DFT results

Na3BrI2 (space group Immm), neutral Na vacancy (site 2 of 2), 30-atom cell; hybrid DFT (HSE06) (remark: doubtful); cell spin magnetic moment: 1 μB
monoclinic La$_3$Pd$_5$Si (space group C2/m), substitutional Pt on the Pd site (12-fold site), 1 in 20; WC; near-Fermi-level density of states (DOS, window half-width ≈ 0.4 eV): 0.524 states/eV per atom
Rb3Mn2Br7 (space group I4/mmm); DFT (r2SCAN) (remark: not the ground state); net spin moment: 0.83 Bohr magnetons per atom
monoclinic Ba$_2$WO$_3$F$_4$ (space group Cc), substitutional Br on the O site (site 3 of 3), 1 in 12; WC (remark: doubtful: it includes the strain energy of another functional's geometry); substitution energy E$_{sub}$: 5.16 eV
monoclinic ordered Ga$_{0.5}$Al$_{0.5}$P$_{0.5}$Sb$_{0.5}$(010) (space group Cm), 4.1 Å film; hybrid DFT (HSE06); mean nearest-neighbour distance: 2.374 angstrom; slab thickness between the outermost nuclei: 3.385 angstrom; separation of the closest pair of atoms: 2.290 angstrom
cubic CoPtSi (space group F$\bar{4}$3m); DFT (PBEsol); C$_{44}$: 60.99 GPa; polycrystalline Poisson's ratio ν (Hill average): 0.341; speed of sound (longitudinal, polycrystalline): 5.318 km/s; isotropic aggregate V$_S$: 2.613 km/s; Debye temperature from elastic constants: 366.9 K
tetragonal iridium dioxide (space group P4$_2$/mnm), neutral O vacancy, 24-atom cell, Ir-rich; DFT (PBEsol); formation enthalpy: 2.25 eV
Ge2TeSe4S2 (space group Cm); hybrid DFT (HSE06) (remark: doubtful); calculated VBM–CBM gap: 0.33 eV
α-vanadium(V) oxide(100) (space group Pmmn), 7.1 Å film; DFT (r2SCAN); mean nearest-neighbour distance: 1.662 angstrom; slab thickness between the outermost nuclei: 5.898 angstrom; separation of the closest pair of atoms: 1.576 angstrom
trigonal CsSrSbBr$_6$ (space group P312), neutral Sb on the Br site, 27-atom cell, from the pure elements; DFT (PBEsol); formation enthalpy: 3.79 eV
TaAs2 (space group I4/mmm), (110) surface, 9.6 Å film; optB88-vdW; work function: 4.47 eV
InGaS3 (space group Cc); TASK (remark: doubtful); harmonic mean of the directional hole effective masses: 1.154 m₀
hexagonal Ti$_4$C$_2$SbP(11$\bar{2}$0) (space group P$\bar{6}$m2), 6.3 Å film; hybrid DFT (HSE06); work function: 4.04 eV
silver nickelate, (100)-cut slab, about 10 Å thick (on the ordered crystal's own axes), with S for the outermost O; DFT (r2SCAN); net spin moment: 0.25 Bohr magnetons per atom
monoclinic LaVOSe$_2$ (space group C2/m); DFT (r2SCAN); lattice parameter a: 11.75 angstrom; cell length b: 3.891 angstrom; c-axis lattice parameter: 8.488 angstrom; vs lab value: a = 11.711, b = 3.886, c = 8.436 Å (single crystal, single-crystal X-ray diffraction, on the paper's own axes)
orthorhombic AgAl(001) (space group Pmmn), 9.4 Å film; DFT (r2SCAN); surface energy σ: 1.44 J/m²
orthorhombic RbTlAu$_2$I$_4$(001) (space group I222), 4.3 Å film; hybrid DFT (HSE06); calculated VBM–CBM gap: 4.03 eV
tetragonal Ag$_3$Te(100) (space group I4/mmm), 10.7 Å film; PET-OMAD-S (machine-learned potential); surface energy σ: 0.67 J/m²
monoclinic ordered ScSbS$_{1.5}$Te$_{1.5}$ (space group Pm); PET-OMAD-S+D3(BJ) (machine-learned potential); B$_0$: 37 GPa
cubic Pd$_{12}$Al$_3$Cd (space group Im$\bar{3}$m); PET-OMat-S (machine-learned potential); V/N: 15.2 Å3/atom
hexagonal La$_2$RuCo$_3$(10$\bar{1}$0) (space group P6$_3$/mmc), 8.9 Å film; DFT (PBEsol); work function: 2.42 eV
monoclinic InGaSe$_3$ (space group C2/m), neutral Se vacancy (4-fold site), 30-atom cell; HSE06+D3(BJ); calculated widest band gap in the vicinity of the Fermi level: 1.655 eV; calculated HOMO-LUMO gap: 1.655 eV
LiCaCoH$_6$, (110)-cut slab, about 9 Å thick, with F for the outermost H; hybrid DFT (HSE06); calculated direct band gap: 4.345 eV
rock-salt plutonium monobismuthide; DFT (PBEsol) (remark: not the ground state; doubtful); formation energy per atom: -0.45 eV per atom; vs lab value: formation enthalpy = -117 kJ/mol (298 K)
tetragonal Sn$_3$PbSi$_2$ (space group I$\bar{4}$m2); hybrid DFT (HSE06); near-Fermi-level density of states (DOS, window half-width ≈ 0.4 eV): 0.048 states/eV per atom
cubic gadolinium zirconate (space group Fd$\bar{3}$m), substitutional S on the O site (next to 2 Zr), 1 in 28; HISS; calculated widest band gap in the vicinity of the Fermi level: 4.988 eV; calculated HOMO-LUMO gap: 4.988 eV; cell spin magnetic moment: 56 μB; largest single-site spin moment (m$_{max}$): 6.941 μB
InGaSSe, Pb substituting for Ga in a sheet, 1 in 9; r²SCAN+rVV10; cell spin magnetic moment: 1 μB; largest single-site spin moment (m$_{max}$): 0.120 μB
orthorhombic ordered Ba$_{0.5}$Sr$_{0.5}$LaCuS$_3$ (space group Amm2); DFT (r2SCAN); formation energy per atom: -1.98 eV per atom
6H-BaRuO3 (space group P63/mmc), Au substituting for Ru (site 2 of 2), 1 in 6; BEEF-vdW (remark: doubtful: it includes the strain energy of another functional's geometry); substitution energy E$_{sub}$: 2.94 eV
hexagonal ScPdP (space group P$\bar{6}$2m); DFT (PBEsol); softest optical mode frequency at q = 0 (negative if unstable): 93.39 1/cm
monoclinic Nb$_2$V$_2$N$_5$ (space group Cm); DFT (PBEsol); near-Fermi-level density of states (DOS, window half-width ≈ 0.4 eV): 0.443 states/eV per atom; mixing energy relative to Nb$_4$N$_5$ and V$_4$N$_5$ in the I4/m structure: 33.34 meV per atom
Pt3Cu4Al (space group R3m), (11-20) surface, 6.8 Å film; DFT (r2SCAN); mean nearest-neighbour distance: 2.479 angstrom; slab thickness between the outermost nuclei: 5.952 angstrom; separation of the closest pair of atoms: 2.371 angstrom